DFT results

1. InAlP2 (indium aluminum phosphide) (space group P-4m2, no. 115): GW (G₀W₀@PBE) theoretical lowest direct bandgap 2.442 eV [measured: In0.5Al0.5P (zincblende random alloy, F-43m): smallest direct gap 2.6 eV (film, low-temperature optical absorption)]
2. C22H14 (space group P-1, no. 2), at a pressure of 1 GPa: HISS theoretical lowest direct bandgap 1.171 eV [measured: C22H14 (P-1) at ambient pressure: optical gap 1.78 eV (10 K, reflectance and transmission)]
3. CdSbS2Cl (space group C2/m, no. 12): HSE12 theoretical lowest direct bandgap 2.619 eV, hole effective mass m_h* harmonically averaged over directions 1.330 mₑ, Voigt–Reuss–Hill shear modulus 17.33 GPa, Hill-averaged Young's modulus 42.78 GPa, ν_H 0.234, aggregate compressional wave velocity V_P 3.329 km/s
4. BaCaO2 (barium calcium oxide) (space group P4/mmm, no. 123): r2SCAN+rVV10 theoretical lowest direct bandgap 2.425 eV
5. HfZrMo4O16 (hafnium zirconium molybdenum oxide) (space group C2, no. 5), -0.5% isotropic strain within the (001) plane: HSE06 theoretical lowest direct bandgap 4.415 eV, 50th-percentile optical transition energy 8.327 eV
6. OsO4 (space group I-42m), at 4 GPa: HSE06+D3 theoretical lowest direct bandgap 4.539 eV, hole effective mass m_h* harmonically averaged over directions 3.319 mₑ
7. Al5As4Sb (space group I-4), +1.5% uniaxial strain along [001]: PBEsol theoretical lowest direct bandgap 1.562 eV
8. InTeCl (space group C2/m, no. 12): MGGAC (remark: doubtful: the cells may differ in a second way, such as a distortion that only some of them made, so their differences needn't come from the stated change) theoretical lowest direct bandgap 2.222 eV
9. In2Se5 (indium selenide) (space group Cc, no. 9), -1% [100] uniaxial strain: HSE06+D3(BJ) theoretical lowest direct bandgap 2.046 eV
10. HgIn4Sb4Te (space group R3m): HSE06 theoretical lowest direct bandgap 0.191 eV
11. Mg3CdZn2Se6 (space group Cm): r2SCAN+rVV10 theoretical lowest direct bandgap 2.210 eV
12. RaPtCl6 (radium platinum chloride) (space group R-3m, no. 166): MN12-SX theoretical lowest direct bandgap 3.300 eV, 50th-percentile optical transition energy 9.425 eV
13. Cu2CdGeSe2Te2 (space group C2, no. 5), -2.4% biaxial (010) strain at constant perpendicular cell length: Hartree-Fock theoretical lowest direct bandgap 7.022 eV
14. LuNbO4 (space group P2/c): B3LYP theoretical lowest direct bandgap 5.519 eV
15. MgSc2Se4 (magnesium scandium selenide) (space group I-4, no. 82): LAK theoretical lowest direct bandgap 2.787 eV [measured: MgSc2Se4 (Fd-3m): optical gap 2.3 eV (a weak edge, below a stronger one near 2.8 eV, at 295 K, from a Tauc plot of absorption, on a powder)]
16. C8H5ClN4 (space group P-1, no. 2), at a pressure of 1.5 GPa: HISS theoretical lowest direct bandgap 3.999 eV, hole effective mass m_h* harmonically averaged over directions 1.310 mₑ
17. Ca2NCl (space group R-3m, no. 166), +4.5% shear, axes [1-100] and [11-20]: LDA theoretical lowest direct bandgap 2.175 eV
18. RbIBr2 (space group R-3m, no. 166), +2.4% [0001] uniaxial strain: r2SCANh+SOC theoretical lowest direct bandgap 2.837 eV
19. Al4PAsSb2 (space group Cm, no. 8): evGW0@r2SCAN theoretical lowest direct bandgap 1.757 eV
20. Ba2Ag2ZnO2S2 (space group I4/mmm, no. 139): M08-HX theoretical lowest direct bandgap 4.655 eV
21. WOF4 (space group C2/c, no. 15): BEEF-vdW theoretical lowest direct bandgap 4.368 eV
22. Ba3ZnS4 (space group R-3c): DD-PBE0 theoretical lowest direct bandgap 3.227 eV
23. YScIn2N4 (yttrium scandium indium nitride) (space group R3m, no. 160), +3% isotropic strain within the (0001) plane: HSE06 theoretical lowest direct bandgap 1.911 eV
24. Mg4SiGe3P2As6 (space group P1), +1.5% uniaxial strain along [001], other dimensions held: r²SCAN theoretical lowest direct bandgap 1.495 eV
25. C18H12As4 (space group P-1, no. 2): r2SCAN+D4+SOC (remark: doubtful: the cells may differ in a second way, such as a distortion that only some of them made, so their differences needn't come from the stated change) theoretical lowest direct bandgap 1.293 eV
26. CSe2 (space group Pa-3, no. 205): LDA theoretical lowest direct bandgap 2.102 eV
27. Rb3SbBr6 (space group Fm-3m, no. 225): HSE06@PBE theoretical lowest direct bandgap 3.593 eV
28. BaSrLaBiO6 (space group Cm, no. 8), in the BaSrLaTaO6 lattice: GW (G₀W₀@r2SCAN) theoretical lowest direct bandgap 4.488 eV, 50th-percentile optical transition energy 10.11 eV
29. InSO3H (space group P-1, no. 2): HSE06 theoretical lowest direct bandgap 3.236 eV, 50th-percentile optical transition energy 9.552 eV
30. SrPbO3 (strontium lead oxide) (space group Imma, no. 74): LDA theoretical lowest direct bandgap 0.565 eV [measured: SrPbO3 (Pnma): band gap 1.76 eV (optical)]
31. C6H8N2O2 (space group P2_1/c, no. 14), +1.2% isotropic strain within the (001) plane: RS-DDH theoretical lowest direct bandgap 4.579 eV
32. C6H3Cl3 (space group C2/c, no. 15): rVV10 theoretical lowest direct bandgap 3.515 eV